Simulation summary

AgAuSnS2Te in Cc, #9 by PBEsol → harmonic mean of the directional hole effective masses 0.470 m0
In2Al4N3P3 in P1, #1, Sn-for-In substitution (Sn_In) (site 1 of 2), 1 in 4 by r2SCAN → energy of substitution 0.8 eV
strontium disulfide in C2/c, #15 by ωB97X → calculated widest band gap in the vicinity of the Fermi level 7.461 eV, calculated HOMO-LUMO energy gap ΔE_HL 7.461 eV; vs lab value: SrS2 (C2/c): band gap 2.47 eV (nanostructure, diffuse reflectance)
Ca2Pd2Bi intermetallic in C2/c, #15, (010) facet, 11.3 Å film by vdW-DF → work function Φ 3.2 eV
Ti7Al intermetallic in Fm-3m, #225 by LDA → DOS near E_F (about ±0.4 eV) 1.539 states/eV per atom
BaSrMgS2Br2 in Cmcm, #63 by HSE06 → calculated E_gap 3.5 eV
Au2Cu3InSn6 in P-3m1, (10-10) surface, 7.4 Å film by HSE06 → calculated E_gap 0.0 eV
Ta2Se, neutral Ta vacancy (13-fold site) in a sheet, 54-atom cell by optB88-vdW → DOS near E_F (about ±0.4 eV) 0.526 states/eV per atom
TiVMo2O6 in R3, Sc substituting for Ti, 1 in 4 by r2SCAN+rVV10 (remark: doubtful: the cells may differ in a second way, such as a distortion that only some of them made, so their differences needn't come from the stated change) → energy of substitution -1.5 eV
ZrNi2Si2 in I4/mmm, Mo substituting for Zr, 1 in 5 by HSE06 → DOS near E_F (about ±0.4 eV) 0.366 states/eV per atom
Zr2Ni2Sb (zirconium nickel antimonide) in P4/mbm, #127, (101) facet, 9.6 Å film by r2SCAN → surface energy per unit area 1.7 J m⁻²
MoPt3Ni3 in P63/m by SevenNet-l3i5 (machine-learned potential) → heat of formation -0.1 eV atom⁻¹
Hf3VTe8 (hafnium vanadium telluride) in R-3m, #166 by MACE-MPA-0 (machine-learned potential) (remark: doubtful: it includes the strain energy of another functional's geometry) → heat of formation -0.7 eV atom⁻¹
stannite copper cadmium germanium selenide, Hg-for-Cd substitution (Hg_Cd), 1 in 5 by PET-OMat-S (machine-learned potential) → energy of substitution 0.8 eV
Ba2YAuO6 (barium yttrium gold oxide) in Fm-3m, #225, neutral vacant O site (Va_O), 40-atom cell by r2SCAN → mean radial displacement of the defect's first coordination shell (positive outward) -0.124 Å, largest displacement of a host atom 0.235 Å
RbNaCdTe2 (rubidium sodium cadmium telluride) in Cccm, #66 by r2SCAN → bulk modulus K 15 GPa
Co3Pd in I4/mmm by r2SCAN → volume per atom 12 Å^3/atom
HfTiNbSn intermetallic in P4mm, #99 by PBEsol → elastic stiffness constant C13 96.97 GPa, elastic stiffness constant C33 190.3 GPa, elastic stiffness constant C44 75.00 GPa, Voigt-Reuss-Hill Poisson ratio ν_VRH 0.317, longitudinal sound speed in the polycrystalline material 4.565 km s⁻¹, speed of sound (shear waves, polycrystal) 2.364 km s⁻¹
Ta2Ni3Zn intermetallic in P6_3/mmc, #194, vanadium-for-Ta substitution, 1 in 12 by MACE-MPA-0 (machine-learned potential) → energy of substitution 0.1 eV
fcc palladium by r2SCAN → a 3.906 Å; vs lab value: a = 3.88 Å
InSbSe3 in Cmc2_1, #36, two-dimensional (2D) nanosheet, 1 layer by r2SCAN+D3(BJ) → calculated E_gap 0.6 eV; vs lab value: bulk InSbSe3 (Pnma): band gap 0.92 eV (optical measurement)
alpha-BiSeO3Cl, Te-for-Se substitution (Te_Se), 1 in 4 by mBEEF → calculated widest band gap in the vicinity of the Fermi level 3.821 eV, calculated HOMO-LUMO energy gap ΔE_HL 3.821 eV
Sr2IrAuIn4 intermetallic in Amm2, #38, (010) facet, 11.2 Å film by HISS (remark: doubtful: it includes the strain energy of another functional's geometry) → surface energy per unit area 1.0 J m⁻²
KAuSe in Cmcm, (010) surface, 8.1 Å film by optPBE-vdW → VBM depth below vacuum 4.6 eV